Within HISS, PtSnMoS6 (space group Cm) (remark: doubtful) is found to have a theoretical smallest direct gap of 0.586 eV.
Within GGA-PBEsol, Bi2Ba3Se6 (space group R-3m) is found to have a theoretical smallest direct gap of 0.419 eV.
Within LDA, Hf2NbV5S12 (space group P1) (+3.6% biaxial strain in the (001) plane, other dimensions held) is found to have a theoretical smallest direct gap of 0.395 eV.
Within MVS, AlGa2Te3 (space group C2/m) (+2.4% [010] uniaxial strain, lateral dimensions fixed) is found to have a theoretical smallest direct gap of 1.917 eV.
ordered Cd0.25Zn0.75S0.5Se0.5 (space group Amm2) (fixed MgZn3S2Se2 cell) was studied in DD-PBE0, where its theoretical smallest direct gap equals 2.423 eV.
Within DD-RSH-CAM, Ca2AlTaO6 (space group Fm-3m) is found to have a theoretical smallest direct gap of 6.400 eV.
Experimentally, AlAs (F-43m) has a smallest direct gap of 3.02 eV (zincblende, 300 K, earlier measurement quoted from literature). Within DD-RSH-CAM, AlAs is found to have a theoretical smallest direct gap of 2.844 eV.
CdIn2SiN4 (space group I-42m) (at 15 GPa) was studied in HSE06, where its theoretical smallest direct gap equals 2.396 eV.
Experimentally, unstrained HfSe2 (1T, P-3m1) has a smallest direct gap of 2.02 eV (reflectivity). HfSe2 (space group R-3m) (+3% biaxial strain in the (0001) plane, other dimensions held) was studied in HSE06+D3, where its theoretical smallest direct gap equals 2.329 eV, its energy relative to the unstrained cell equals 18.79 meV/atom and its mean in-plane stress, positive in tension equals 3.706 GPa.
Experimentally, AlN (F-43m) has a smallest direct gap of 5.93 eV (film, spectroscopic ellipsometry). Within GLLB-SC, cubic AlN (space group F-43m) (+3% strain applied along the [001] axis) is found to have a theoretical smallest direct gap of 6.215 eV.
half-Heusler NiLuSb (space group F-43m) (pressurized to 4 GPa) was studied in HSE06, where its theoretical smallest direct gap equals 1.609 eV.
Within HSE06, GaIn4BAs6 (space group C222) is found to have a theoretical smallest direct gap of 0.435 eV and a hole mass (harmonic mean over directions) of 0.080 m_e.